| Crystal | Symmetry | System | Theory | Remark | Result | experiment |
|---|---|---|---|---|---|---|
| WSBr4 | P-1 | on the lattice of WSCl4 | MS0 | - | calculated lowest direct band-gap energy E_dir 1.427 eV | - |
| BaSrGeS4 | P21/m | -2.4% uniaxial strain along [100] | r2SCAN | doubtful | conduction-band effective mass 0.88 m_0 | - |
| CsZnBi | P4/nmm, no. 129 | - | r2SCAN+rVV10 | - | near-Fermi-level density of states (DOS, window half-width ≈ 0.2 eV) 0.132 states/eV per atom | - |
| BaSbO3 | C2/m, no. 12 | - | r2SCAN | - | calculated band gap 0.91 eV | BaSbO3 (breathing-distorted cubic perovskite, Fm-3m): smallest direct gap 2.54 eV (powder, 300 K, diffuse reflectance spectroscopy) |
| MnBPb | P21/m, no. 11 | - | optPBE-vdW | - | near-Fermi-level density of states (DOS, window half-width ≈ 0.2 eV) 0.785 states/eV per atom; spin polarization near the Fermi level -29.59 %; max. atomic spin moment ms 3.094 μ_B | - |
| RuNi6Ag3 | P3m1, no. 156 | - | PBEsol | - | E_form 0.21 eV/atom | - |
| CrRh2Pb | I4/mmm, no. 139 | biaxially strained by +2% in the (001) plane, cell otherwise fixed | PET-OMat-S (machine-learned potential) | - | total energy per atom referenced to zero strain 11.20 meV/atom; avg. in-plane stress (+ = tension) 5.266 GPa | - |
| Al3SbAs2 | P-3m1, no. 164 | ordered, space group P-3m1, 33% unlike pairs | r2SCAN | - | mean atomic volume 19.9 Å3/atom | - |